Simulation summary

Calculations on tetragonal cesium tribromogermanate (space group P4mm) (start: r²SCAN) with GW (G₀W₀@r2SCAN) yield a computed band gap of 1.52 eV. Calculations on cubic PaScRa2O6 (space group Fm-3m) with r2SCAN+rVV10 yield a net magnetic moment of 0.00 μB per atom. With r2SCAN+rVV10, we obtain for trigonal SnCdTeO6 (space group P312) a formation energy of -1.49 eV per atom. Calculations on cubic rhenium selenide sulfide (space group F-43m) (start: r²SCAN) with G₀W₀@r2SCAN yield a least direct gap by G0W0 from r2SCAN of 1.76 eV and an excess of the least direct gap over the band gap by G0W0 from r2SCAN of 0.63 eV. In experiments on ReSeS (alloy, P-1), the optical gap is 1.39 eV (exciton peak in optical absorption).